Calculated properties

compound, symmetry, method, volume [Å³/atom], lab value
Ba6CuAg intermetallic, "P-31c, #163", DFT (r2SCAN), 54, -
HfZr3C4, Pm-3m, DFT (r2SCAN), 13, -
NbPt6Ga intermetallic, "P4/mmm, #123", DFT (r2SCAN), 15, -
ordered Sc1.5Ga0.5N, "P63/mmc, #194", DFT (r2SCAN), 14, -
Dy2CuS, Cmcm, DFT (r2SCAN), 21, -
HgAg2SiSe3S, "Cm, #8", r²SCAN+rVV10, 24, -
bismuth sulfide Bi8S3, "R-3m, #166", rev-vdW-DF2, 31, -
MgAuIn intermetallic, "P-62m, #189", DFT (r2SCAN), 20, -
MoBiSbO6, "C2, #5", hybrid DFT (HSE06), 15, -
barium copper selenide BaCu2Se2, "I4/mmm, #139", DFT (r2SCAN), 22, volume 21.52 Å³/atom (diffraction)
BaKBP2O8, "Cc, #9", DFT (r2SCAN), 14, -
SnFeLaCaO6, "Pc, #7", r²SCAN+U, 12, -